First-principles data

SbPS2Se2 [P1] by PBEsol => lowest Γ-point phonon frequency excluding acoustic modes (imaginary reported as negative) 43.06 cm^-1
Sc4RhCo2Hg [R-3m], biaxial ε∥ = +1.2%, (0001) plane by r2SCAN (remark: doubtful) => average volume per atom 17.9 Å3/atom
Pd5Cu3 [P4/mmm] by rev-vdW-DF2 => average DOS within approximately ±0.2 eV of the Fermi level 1.132 states/eV per atom
NbW3S5Te3 [P3m1], biaxial ε∥ = -1.5%, (0001) plane by rev-vdW-DF2 => calculated bandgap energy 0.00 eV
MgCdScN [Pm], 33% unlike-species pairs, Pm ordering by r2SCAN => calculated density 4.499 g/cm3, mean distance to the closest neighbouring atom 2.417 Å
MgHg2S3 [Cc] by HSE06 => calculated Eg (direct) 1.639 eV, harmonic average of the effective mass of holes over crystal directions 0.380 mₑ
Te3P4 [R-3m] by HSE06+D3(BJ) => calculated bandgap energy 0.00 eV
Sr3Cr2S8 [R-3m] by r2SCAN => calculated bandgap energy 0.00 eV
TaCoNiPt [F-43m] by LDA => average volume per atom 12.7 Å3/atom
CsK2RhO2 [I4/mmm], +3% biaxial strain in the (001) plane by PBEsol => calculated bandgap energy 0.86 eV
Ti4MnCu3 [P4/mmm] by r2SCAN+rVV10 => average DOS within approximately ±0.2 eV of the Fermi level 0.703 states/eV per atom, spin polarisation of the electronic states near the Fermi level 3.31 %, maximum spin magnetic moment on a single atom 0.815 μB
TaRuCu4 [F-43m] by PBEsol => bulk modulus K 226 GPa
Ta3NbN5 [Cm] by PBEsol => formation energy per atom -1.29 eV/atom
Rh4Sb4SeS3 [R3], biaxial ε∥ = +3%, (0001) plane by PBEsol => calculated bandgap energy 0.55 eV
Sc3Ag3CrSe8 [R-3m] by HSE06 (remark: doubtful: it includes the strain energy of another functional's geometry) => formation energy per atom -1.11 eV/atom
FePtPd3Ni3 [Pmm2] by SevenNet-0 (machine-learned potential) => lowest Γ-point phonon frequency excluding acoustic modes (imaginary reported as negative) 72.75 cm^-1
Ta4V2MnFe [P4/mmm] by SevenNet-0 (machine-learned potential) => average volume per atom 14.9 Å3/atom
Rb2MgHgF6 [Fm-3m] by PBEsol => bulk modulus K 64 GPa
PbMgAsO4F [C2/c], on the lattice of CaMgAsO4F by r2SCAN => calculated Eg (direct) 4.032 eV
ordered GaTe0.5Se0.5 [Ima2], biaxial ε∥ = +1.5%, (001) plane by GW (G0W0@HSE06) => calculated bandgap energy 0.72 eV; vs experiment: GaTe0.5Se0.5 (alloy, monoclinic, C2/m): band gap 1.8 eV (nanostructure, photoluminescence)
silica [C2/m] by MACE-MPA-0+D3(BJ) (machine-learned potential) => G_Hill 157.7 GPa, Hill Young's modulus EH 393.8 GPa, ν (Hill average) 0.248, vL (polycrystal) 10.85 km s⁻¹, transverse wave speed cT in a polycrystalline solid 6.279 km s⁻¹, elastic-constant Debye temperature TD 1024 K; vs experiment: SiO2 (P3121): transverse speed of sound 4.09 km/s (295 K, Voigt-Reuss-Hill average of measured elastic constants); SiO2 (alpha-quartz, P3121): Debye temperature 572 K (single crystal, 298 K, from elastic constants); SiO2 (amorphous): Poisson's ratio 0.17 (glass); SiO2 (amorphous, fused quartz): Young's modulus 73 GPa; SiO2 (amorphous, silica glass): shear modulus 31.2 GPa; SiO2 (quartz, P3121): longitudinal speed of sound 6.05 km/s
MgNiN [P4/mmm] by PBEsol (remark: doubtful: the average over energy may be far from the value at the Fermi level itself, and can even change the other way) => average DOS within approximately ±0.2 eV of the Fermi level 0.653 states/eV per atom
BAl2N2As [P3m1] by r2SCAN-L => calculated Eg (direct) 0.838 eV
Ti3Co2NiSi3 [P3m1] by MACE-MPA-0 (machine-learned potential) => lowest Γ-point phonon frequency excluding acoustic modes (imaginary reported as negative) 96.65 cm^-1
Be2Si2P3As [Pm], P1 order with 50% unlike pairs by MN15 => calculated bandgap energy 2.15 eV
antiperovskite Sc3TlC by r2SCAN => average volume per atom 18.8 Å3/atom
Cu4Lu4Se7S [Imm2] by PET-MAD-S 1.6 (machine-learned potential) => lowest Γ-point phonon frequency excluding acoustic modes (imaginary reported as negative) -28.62 cm^-1
Cs2AgAuCl6 [I4/mmm], uniaxial strain ∥ [001]: +0.8% by PBEsol (remark: without LO-TO splitting) => ω_max(Γ) 324 cm^-1
KSrSb [P6_3/mmc] by HSE06 => average volume per atom 35.4 Å3/atom
Hf2NbFe4Ge4 [Immm] by MACE-MPA-0 (machine-learned potential) => bulk modulus K 172 GPa
Hg2Be3Se3Te2 [Cm], +2% uniaxial strain along [010], other dimensions held by r2SCAN => harmonic average of the effective mass of holes over crystal directions 0.419 mₑ, energy relative to the unstrained structure 2.675 meV per atom, uniaxial stress (tension positive) 1.811 GPa
BaZrS4 [C2/c] by HSE06 => average volume per atom 30.2 Å3/atom